First-principles data

When Sn3SiO8 in Cmmm (at 20 GPa) is calculated with DFT (PBE), the m_h* (harmonic average over directions) is 1.454 m₀.

When AlGa in C2/m (+1% biaxial strain in the (001) plane) is calculated with DFT-LDA (remark: doubtful: the k-mesh, or the interpolation on it, may be too coarse), the density of states N(E) averaged over approximately E_F ± 0.2 eV is 0.376 states/eV per atom.

We ran DFT (PBE) on SiGe3N4O2 in P1 (+1.6% uniaxial strain along [010]) and found that its E_strain is 1.521 meV atom⁻¹ and its uniaxial stress σ (positive in tension) is 2.453 GPa.

We ran PBE+D3(BJ) on VS2 in P-3m1 (+3.6% biaxial strain in the (0001) plane, other dimensions held) and found that its lowest Γ-point phonon frequency excluding acoustic modes (imaginary reported as negative) is 200.2 cm⁻¹.

We ran r2SCAN+D3(BJ) on zinc germanium nitride in P3m1 (on the lattice of ZnSiN2) and found that its calculated band gap E_g is 0.18 eV. When unstrained ZnGeN2 (Pna21) is measured, the band gap is 3.2 eV.

We ran DFT (PBE) on Cr4Pd2B in Fd-3m and found that its maximum spin magnetic moment on a single atom is 2.350 Bohr magnetons.

We ran MACE-MPA-0 (machine-learned potential) on Al3Ga3N5P in Cm (+1.5% biaxial strain in the (001) plane) and found that its atomic volume is 12.9 Å³/atom.

When NiAl in R-3m (+1.5% biaxial strain in the (0001) plane) is calculated with SevenNet-l3i5 (machine-learned potential), the E_strain is 4.389 meV atom⁻¹ and the average in-plane stress (σ_xx + σ_yy)/2 (tensile > 0) is 3.549 GPa.

We ran DFT (PBEsol) on Cd2SSe in P4/mmm (remark: doubtful) and found that its density of states N(E) averaged over approximately E_F ± 0.2 eV is 0.122 states/eV per atom.

We ran DFT (PBEsol) on AlGaSc6N8 in P3m1 and found that its m_h* (harmonic average over directions) is 0.359 m₀.

When MnP-type nickel monosilicide (-3% biaxial strain in the (010) plane) is calculated with DFT (PBEsol), the atomic volume is 11.5 Å³/atom. In experiments on unstrained NiSi (Pnma), the volume is 12.10 Å³/atom (diffraction).

We ran PBE+D3(BJ) on 1T-titanium diselenide (at 3 GPa) and found that its volumetric change is -5.545 %.

We ran DFT-LDA on GeSi2O6 in C2 (+3% uniaxial strain along [100]) and found that its calculated E_g (direct) is 4.512 eV.

When W3VS4Se4 in P3m1 is calculated with DFT (PBE), the net magnetic moment μ is 0.06 μB/atom.

We ran DFT (PBEsol) on AlZnScC2 in P-4m2 (at 4.5 GPa) and found that its lattice parameter a is 3.610 angstrom, its cell length c is 4.882 angstrom, its crystallographic density D_x is 4.210 g/cm³, its avg. NN distance r_NN is 2.177 angstrom, its shortest Zn nearest-neighbour distance is 2.175 angstrom and its maximum first-shell Zn–neighbour separation r_max is 2.553 angstrom.

When V2Li5O6 in Cc is calculated with PBE+U, the E_f is -2.33 eV per atom.